[the study of adsorption in HSE06 (starting from r²SCAN+rVV10's structures)] (100)-oriented Ag2CdGeTe2S2 surface (#5): energy of adsorption of CO from the Heyd–Scuseria–Ernzerhof (HSE06) functional = -0.13 eV
[r2SCAN] CsCl-type OsAl: E_form = -0.44 eV/atom [lab value: formation enthalpy -77 kJ/mol (powder, direct synthesis calorimetry)]
[HSE06] zircon-type TaBO4: calculated direct gap Eg^dir = 5.30 eV, calculated E_gap with SO coupling = 5.26 eV, theoretical density = 8.04 g cm⁻³, energy relative to competing phases = -56 meV atom⁻¹ [lab value: density 7.86 g/cm³ (behierite)]
[r2SCAN] geikielite (MgTiO3) (R-3), (10-14) surface (remark: about 1.6 eV less on a face of like energy): electron affinity χ from a semilocal functional = 3.56 eV, ionisation potential from a semi-local functional = 7.67 eV
[r2SCAN] Gd3InO6 (R-3): bulk modulus K = 147 GPa
[r²SCAN+D4] La4N3 (R-3m): E_form = -1.39 eV/atom
[HSE06] FeSb3O7 (P21): calculated direct gap Eg^dir = 2.65 eV, calculated E_gap with SO coupling = 2.55 eV
[G0W0 with spin-orbit coupling] ordered In1.5Ga0.5O3 (#148): calculated VBM–CBM gap = 3.30 eV